Simulation summary

When FeMg2O4 (No. 12) (double counting: following, kelvin: 600) is calculated with PBEsol+DMFT at 600 K, paramagnetic, the gap of the paramagnet by DMFT is 0.8 eV, the paramagnet's largest lasting local moment along one axis by DMFT is 3.8 μB and the largest instantaneous local moment along one axis by DMFT is 3.93 μB. We ran PBEsol+DMFT at 600 K, paramagnetic on La2NiRhO6 (P21/c) (double counting: following, kelvin: 600) and found that its gap of the paramagnet by DMFT is 0.4 eV, its paramagnet's largest lasting local moment along one axis by DMFT is 1.8 μB and its largest instantaneous local moment along one axis by DMFT is 1.86 μB. We ran PBEsol+DMFT at 600 K, paramagnetic on Mn2As2O5 (No. 5) (double counting: following, kelvin: 600) and found that its gap of the paramagnet by DMFT is 4.3 eV, its paramagnet's largest lasting local moment along one axis by DMFT is 4.8 μB and its largest instantaneous local moment along one axis by DMFT is 4.85 μB. We ran PBEsol+DMFT at 600 K, paramagnetic on MnLaSrO4 (No. 107) (double counting: following, kelvin: 600) and found that its gap of the paramagnet by DMFT is 0.5 eV, its paramagnet's largest lasting local moment along one axis by DMFT is 3.8 μB and its largest instantaneous local moment along one axis by DMFT is 3.94 μB. We ran PBEsol+DMFT at 600 K, paramagnetic on FeRb2Cl4 (No. 139) (double counting: following, kelvin: 600) and found that its gap of the paramagnet by DMFT is 4.0 eV, its paramagnet's largest lasting local moment along one axis by DMFT is 3.9 μB and its largest instantaneous local moment along one axis by DMFT is 3.88 μB. We ran PBEsol+DMFT at 600 K, paramagnetic on FeCa2O4 (No. 61) (double counting: following, kelvin: 600) and found that its gap of the paramagnet by DMFT is 0.0 eV, its paramagnet's largest lasting local moment along one axis by DMFT is 3.7 μB and its largest instantaneous local moment along one axis by DMFT is 3.89 μB. We ran PBEsol+DMFT at 600 K, paramagnetic on AlNiAc2O6 (No. 139) (double counting: following, kelvin: 600) and found that its gap of the paramagnet by DMFT is 0.0 eV, its mass enhancement by DMFT is 3.6, its electronic heat capacity coefficient γ by DMFT, per formula unit is 30.0 mJ/(mol K²), its paramagnet's largest lasting local moment along one axis by DMFT is 1.0 μB and its largest instantaneous local moment along one axis by DMFT is 1.36 μB. Measurements on NiCl2 (R-3m) find a band gap of 4.7 eV. When CdCl2-type nickelous chloride (double counting: following, kelvin: 600) is calculated with PBEsol+DMFT at 600 K, paramagnetic, the gap of the paramagnet by DMFT is 4.9 eV, the paramagnet's largest lasting local moment along one axis by DMFT is 1.9 μB and the largest instantaneous local moment along one axis by DMFT is 1.91 μB. When MnMg3S4 (No. 221) (double counting: following, kelvin: 600) is calculated with PBEsol+DMFT at 600 K, paramagnetic, the gap of the paramagnet by DMFT is 2.1 eV, the paramagnet's largest lasting local moment along one axis by DMFT is 4.8 μB and the largest instantaneous local moment along one axis by DMFT is 4.79 μB. When Cr2Fe2O5F3 (No. 38) (double counting: following, kelvin: 600) is calculated with PBEsol+DMFT at 600 K, paramagnetic, the gap of the paramagnet by DMFT is 0.0 eV, the paramagnet's largest lasting local moment along one axis by DMFT is 4.6 μB and the largest instantaneous local moment along one axis by DMFT is 4.66 μB. When MnCoBa2O6 (No. 12) (double counting: following, kelvin: 600) is calculated with PBEsol+DMFT at 600 K, paramagnetic, the gap of the paramagnet by DMFT is 0.4 eV, the paramagnet's largest lasting local moment along one axis by DMFT is 2.9 μB and the largest instantaneous local moment along one axis by DMFT is 3.09 μB. When MnCa4O5 (No. 12) (double counting: following, kelvin: 600) is calculated with PBEsol+DMFT at 600 K, paramagnetic, the gap of the paramagnet by DMFT is 4.9 eV, the paramagnet's largest lasting local moment along one axis by DMFT is 4.9 μB and the largest instantaneous local moment along one axis by DMFT is 4.88 μB. When MnHfO3 (R3c) (double counting: following, kelvin: 600) is calculated with PBEsol+DMFT at 600 K, paramagnetic, the gap of the paramagnet by DMFT is 4.7 eV, the paramagnet's largest lasting local moment along one axis by DMFT is 4.8 μB and the largest instantaneous local moment along one axis by DMFT is 4.85 μB. Experimentally, MgCr2O4 (Fd-3m) has a band gap of 2.98 eV (nanostructure). We ran PBEsol+DMFT at 600 K, paramagnetic on spinel magnesium chromite (double counting: following, kelvin: 600) and found that its gap of the paramagnet by DMFT is 3.0 eV, its paramagnet's largest lasting local moment along one axis by DMFT is 2.9 μB and its largest instantaneous local moment along one axis by DMFT is 3.05 μB. We ran PBEsol+DMFT at 600 K, paramagnetic on V2Ac2O3Te2 (No. 139) (double counting: following, kelvin: 600) and found that its gap of the paramagnet by DMFT is 1.0 eV, its paramagnet's largest lasting local moment along one axis by DMFT is 2.9 μB and its largest instantaneous local moment along one axis by DMFT is 3.01 μB. Experimentally, MnO2 (β, P42/mnm) has a band gap of 0.26 eV. When spinel manganese(IV) oxide (double counting: following, kelvin: 600) is calculated with PBEsol+DMFT at 600 K, paramagnetic, the gap of the paramagnet by DMFT is 2.2 eV, the paramagnet's largest lasting local moment along one axis by DMFT is 2.9 μB and the largest instantaneous local moment along one axis by DMFT is 3.15 μB.